Simulation summary

At the DFT (LDA) level, vacancy-compensated Ge-doped zinc-blende Al0.67Sc0.33N (Ge on 18.8% and vacancies on 6.25% of cation sites) (stress-free, Al20Sc16Ge9N48 SQS supercell, one configuration) (remark: not checked against measurements) shows a lattice parameter a of 4.514 Å.
According to r²SCAN+rVV10, the polar Pca2₁ phase of Hf0.5Zr0.5O2 with 3.12 cat.% Ba and compensating vacancies on 1.56% of O sites ((111) layer biaxially strained by +2%, one Zr16Hf15BaO63 quasirandom cell, no configurational averaging) (remark: not checked against measurements) has a lattice parameter a of 5.318 Å, a unit-cell edge b of 5.086 Å and a cell length c of 5.121 Å.
According to DFT (LDA), wz-AlN with a cation-site Sc concentration of 25% ((0001) layer biaxially strained by 0%, one Al36Sc12N48 quasirandom cell, no configurational averaging) (remark: not checked against measurements) has a lattice parameter a of 3.203 Å and a cell length c of 4.940 Å.
According to DFT-r2SCAN, CsCl-type RhZn has a lattice parameter a of 2.986 Å. In experiments on RhZn (Pm-3m), a = 3.009 Å (X-ray diffraction).
At the DFT-PBEsol level, polar orthorhombic (Pca21) Hf0.5Zr0.5O2 (stress-free, one quasi-random Hf16Zr16O64 cell) shows a lattice parameter a of 5.242 Å, a unit-cell edge b of 5.034 Å and a cell length c of 5.056 Å.
At the DFT (LDA) level, CaZrO3 crystallized in a perovskite lattice (orthorhombic Pnma, fully relaxed, pseudocubic setting with a ≤ b ≤ c) (remark: this method missed its lab check) shows a lattice parameter a of 3.948 Å, a cell parameter along the b axis of 3.959 Å, a unit-cell dimension c of 3.959 Å and a formula-unit volume of 61.83 Å³.
At the DFT (LDA) level, rutile TiO2 ((110) film clamped to the lattice of SnO2, space group Ima2, the ideal rutile cell's axes a ≤ b) (remark: not checked against measurements) shows a lattice parameter a of 4.565 Å, a cell parameter along the b axis of 4.565 Å, a unit-cell dimension c of 3.192 Å, a formula-unit volume of 33.18 Å³ and a greatest deviation of any interaxial angle from 90° of 4.1 degrees.
At the DFT-r2SCAN level, wurtzite ZnO doped with Al (8.33% of cation sites), charge-compensated by cation vacancies (4.17% of cation sites) (stress-free, Zn42Al4O48 SQS supercell, one configuration) (remark: not checked against measurements) shows a lattice parameter a of 3.225 Å and a cell length c of 5.168 Å.
At the DFT-PBEsol level, rutile TiO2 with 1 Hf for Ti in 16 formula units (stress-free, space group Fmm2, the ideal rutile cell's axes a ≤ b) (remark: not checked against measurements) shows a lattice parameter a of 4.608 Å, a cell parameter along the b axis of 4.608 Å, a unit-cell dimension c of 2.959 Å, a formula-unit volume of 31.41 Å³ and a greatest deviation of any interaxial angle from 90° of 0.1 degrees.
At the DFT-PBEsol level, the Ruddlesden-Popper form of Sr2TiO4 (film with -1% equibiaxial strain in the (001) plane, I4/mmm symmetry, Ruddlesden-Popper prototype cell axes, a ≤ b) (remark: not checked against measurements) shows a lattice parameter a of 3.833 Å, a cell parameter along the b axis of 3.833 Å, a unit-cell dimension c of 12.583 Å, a formula-unit volume of 92.45 Å³ and a mean octahedron–anion–octahedron bond angle of 180.0 degrees.
According to r²SCAN+rVV10, zinc blende Al0.83Sc0.17N with In on 2.08% of the cation sites (stress-free, one quasi-random Al39Sc8InN48 cell) (remark: not checked against measurements) has a lattice parameter a of 4.460 Å.
According to DFT-r2SCAN, Y-doped layered hexagonal Al0.75Sc0.25N (4.17% of cation sites, layers held flat) (stress-free, Al34Sc12Y2N48 SQS supercell, one configuration) (remark: not checked against measurements) has a lattice parameter a of 3.425 Å and a cell length c of 4.315 Å.
According to DFT-PBEsol, wurtzite GaN with Mg on 4.17% of the cation sites and Ge on 4.17% of the cation sites (stress-free, one quasi-random Ga44Mg2Ge2N48 cell) (remark: not checked against measurements) has a lattice parameter a of 3.187 Å and a cell length c of 5.189 Å.
According to DFT-PBEsol, Al-doped layered hexagonal Ga0.75Sc0.25N (25% of cation sites, layers held flat) (stress-free, Ga24Sc12Al12N48 SQS supercell, one configuration) has a lattice parameter a of 3.414 Å and a cell length c of 4.449 Å.
At the DFT-r2SCAN level, CaPb [P4/mmm] (remark: the lattice has imaginary phonons at 295 K in one or more functionals) shows a lattice parameter a of 3.580 Å and a cell length c of 4.595 Å.
At the DFT-r2SCAN level, polar orthorhombic (Pca21) HfO2 with Ga on 12.5% of the cation sites and Ta on 12.5% of the cation sites (stress-free, Hf24Ga4Ta4O64 SQS supercell, one configuration) (remark: not checked against measurements; the polar phase is strongly distorted) shows a lattice parameter a of 5.339 Å, a unit-cell edge b of 4.975 Å and a cell length c of 5.036 Å.
At the DFT (LDA) level, (Mg, W)-codoped w-AlN with Mg on 25% and W on 8.33% of cation sites (stress-free, Al32Mg12W4N48 SQS supercell, one configuration) (remark: not checked against measurements) shows a lattice parameter a of 3.188 Å and a cell length c of 4.999 Å.
According to DFT (LDA), rock salt AlN with Zn on 8.33% of the cation sites and Ti on 8.33% of the cation sites (stress-free, one quasi-random Al40Zn4Ti4N48 cell) (remark: not checked against measurements) has a lattice parameter a of 4.053 Å.
At the DFT-r2SCAN level, sphalerite-type ZnO with Na and Al occupying 16.7% and 16.7% of the cation sublattice, respectively (stress-free, Zn32Na8Al8O48 SQS supercell, one configuration) (remark: not checked against measurements) shows a lattice parameter a of 4.573 Å.
According to DFT-r2SCAN, Mo3Te4 [#148] has a hexagonal lattice constant a of 10.368 Å and a c (hexagonal axes) of 11.911 Å.
According to r²SCAN+rVV10, (Ga, Y)-codoped w-AlN with Ga on 16.7% and Y on 16.7% of cation sites (stress-free, Al32Ga8Y8N48 SQS supercell, one configuration) (remark: not checked against measurements) has a lattice parameter a of 3.235 Å and a cell length c of 5.113 Å.
According to RPBE, Ta [#229] has a lattice parameter a of 3.337 Å. Experimentally, it has a = 3.3 Å (bcc, bulk).
According to DFT-PBEsol, an anatase cell of 8 TiO2 units with 1 Al and 1 V occupying Ti positions (minimum-energy configuration among those examined, symmetry P2, at zero applied stress, ideal anatase axes ordered a ≤ b) (remark: not checked against measurements) has a lattice parameter a of 3.735 Å, a cell parameter along the b axis of 3.735 Å, a unit-cell dimension c of 9.512 Å, a formula-unit volume of 33.17 Å³ and a greatest deviation of any interaxial angle from 90° of 0.2 degrees.
At the DFT-PBEsol level, wz-GaN with Sc on 25% of all cation sites, added plane by plane to adjacent (0001) layers (σ = 0, Ga36Sc12N48 supercell) shows a lattice parameter a of 3.253 Å and a cell length c of 5.268 Å.